Computed values

We ran r2SCAN+D3(BJ) on monoclinic Se6 V1 W2 (Cm) and found that its DOS near E_F (about ±0.4 eV) is 0.362 states/eV per atom.

We ran r2SCAN+D3(BJ) on B substituting for N in δ′-NbN (P63/mmc) (1 in 18) and found that its substitution energy E_sub is 2.08 eV.

When the neutral point defect O_i in monoclinic Cu4 W1 (Pm) (30-atom supercell) is calculated with r2SCAN, the DOS near E_F (about ±0.4 eV) is 0.476 states/eV per atom.

When the neutral point defect Va_H (site 1 of 3) in triclinic B1 Be2 H3 O5 (P1) (33-atom supercell) is calculated with r2SCAN+D3(BJ), the net spin magnetic moment per cell is 1 μB.

We ran r2SCAN on F substituting for N in rock-salt MnN (Fm-3m) (1 in 16) (remark: not the ground state) and found that its lattice parameter a is 4.229 Å, its ⟨d⟩ from the doped site to its 6 NNs is 2.228 Å and its ΔV/V (per-atom volumes) is 2.425 %.

When the (110) tetragonal K2 Ni1 O2 surface (I4/mmm) (5.5-Å-thick slab) is calculated with HISS, the electron affinity (EA) is 0.96 eV.

When tetragonal Ga2 Y3 Zn1 (P4/mmm) is calculated with SevenNet-l3i5 (machine-learned potential), the elastic stiffness c44 is 25.21 GPa, the Poisson's ratio from the Hill-averaged bulk and shear moduli is 0.372, the isotropic aggregate V_P is 3.924 km s⁻¹, the polycrystalline transverse sound velocity is 1.771 km s⁻¹ and the Debye temperature (elastic) is 209.2 K.

We ran r2SCAN on the (100) surface of CaPdZn2Ge (Imm2) (8.3 Å film) and found that its specific surface energy is 0.95 J m⁻².

When the (10-10) surface of NbAu2 (P6/mmm) (8.0 Å film) is calculated with r2SCAN, the average distance from each atom to its closest neighbor is 2.727 Å, the film thickness t from the outermost nuclear positions is 6.839 Å and the minimum nearest-neighbour distance is 2.713 Å.

We ran PBEsol on the point defect Cu_Nb in trigonal Ba3 Nb2 O9 Sr1 (P-3m1) (site fraction 1/4) and found that its substitution energy E_sub is 10.77 eV.

We ran r2SCAN+SOC on the neutral point defect S_i in trigonal S2 Se1 Y3 (P-3m1) (24 atoms per supercell, pure elements as reference) (remark: doubtful: it includes the strain energy of another functional's geometry) and found that its formation energy E_f is 1.26 eV.

When the (11-20) surface of Cd3ZnS3Te (P3m1) (6.2 Å film) is calculated with PET-OMAD-S+D3(BJ) (machine-learned potential), the specific surface energy is 0.49 J m⁻².

We ran PBEsol on monoclinic Pb6 S1 Se4 Sn2 Te3 (Cm) and found that its energy of mixing ΔE_mix (reference states: Pb3SnS2Se2 and Pb3SnTe2Se2, both in space group R-3m) is 8.555 meV atom⁻¹.

When the (110) tetragonal Fe1 Pd3 Ti4 surface (P4/mmm) (10.0-Å-thick slab) is calculated with HSE12s, the workfunction is 4.03 eV.

We ran r2SCAN on the neutral point defect Ni_S (next to 1 Co, 1 Cu and 2 Ni) in orthorhombic Co1 Cu1 Ni1 S4 (Imma) (28-atom supercell) and found that its DOS near E_F (about ±0.4 eV) is 0.319 states/eV per atom.

We ran PET-OMat-S (machine-learned potential) on the (110) tetragonal Fe1 Hf1 Mg1 Sc1 surface (P4mm) (4.3-Å-thick slab) and found that its specific surface energy is 1.16 J m⁻².

When the (001) surface of YbNiGa (Pnma) (7.3 Å film) is calculated with HSE06 (remark: doubtful), the DOS near E_F (about ±0.2 eV) is 0.486 states/eV per atom.

We ran GFN1-xTB (tight binding) on monoclinic C1 Ge4 Si2 Sn3 (C2) and found that its energy of mixing ΔE_mix (reference states: Si5CGe4 and Sn5CGe4, both in space group I-4) is -88.07 meV atom⁻¹.

When the point defect Pb_V in fergusonite-type YVO4 (site fraction 1/4) is calculated with PBEsol (remark: doubtful: it relaxed to a cell whose proportions differ from the given one's by over 8%), the net spin magnetic moment per cell is 1 μB and the largest on-site spin moment is 0.115 μB.

We ran HSE06 on the point defect Nb_Pb in α-PbO (P4/nmm) (site fraction 1/16) and found that its calculated widest band gap in the vicinity of the Fermi level is 1.414 eV and its calculated E_LUMO − E_HOMO is 0.000 eV. When undoped PbO (P4/nmm) is measured, the band gap is 1.94 eV (300 K, optical absorption).

We ran PBEsol on the (10-10) trigonal Ba1 S3 Y2 surface (P-3m1) (10.3-Å-thick slab) and found that its DOS near E_F (about ±0.2 eV) is 0.464 states/eV per atom.

When a neutral Rh-on-Zr antisite in ZrRhAl5 (P4/mmm) (28-atom cell) is calculated with r2SCAN, the mean outward NN displacement Δr around the defect is -0.030 Å and the maximum host-atom displacement is 0.116 Å.

When the point defect Pt_Cu in trigonal Cs1 Cu3 O2 (P-3m1) (11.1% Pt doping) is calculated with optB88-vdW (remark: doubtful: the moment doesn't fit the electron count, so bands are partly filled on this k-mesh), the calculated widest band gap in the vicinity of the Fermi level is 1.284 eV and the calculated E_LUMO − E_HOMO is 0.000 eV.

We ran PBEsol on orthorhombic Mn4 Nb1 Ti3 (Pmmm) and found that its heat of formation is -0.27 eV/atom.